Calculated properties

* orthorhombic Zn₃Ir₂Ca₃ (Pnma): DFT-r2SCAN Ir 5d PDOS per atom integrated over occupied states 8.8, occupied Ir 5d band center relative to the Fermi level -2.08 eV, Zn 3d PDOS per atom integrated over occupied states 10, occupied Zn 3d band center relative to the Fermi level -7.16 eV
* trigonal GaNi₆Zr₂ (P3̄m1): DFT-r2SCAN 4d-projected local density of states at the Fermi level per eV per zirconium atom 0.60, 3d-projected local density of states at the Fermi level per eV per nickel atom 0.43, 4s-projected local density of states at the Fermi level per eV per gallium atom 0.047, 4p-projected local density of states at the Fermi level per eV per gallium atom 0.25
* K2Sn(OH)6 (R-3): DFT-r2SCAN cell volume per atom 10.4 Å³ per atom; vs experiment: volume 10.55 Å³/atom (diffraction)
* monoclinic CrMgAs₂O₇ (P2₁/c): r2SCAN+U Cr 3d PDOS per atom integrated over occupied states 4.3, occupied Cr 3d band centre relative to the VBM -1.39 eV, As 4s PDOS per atom integrated over occupied states 0.5, occupied As 4s band centre relative to the VBM -11.22 eV, As 4p PDOS per atom integrated over occupied states 1.1, occupied As 4p band centre relative to the VBM -7.26 eV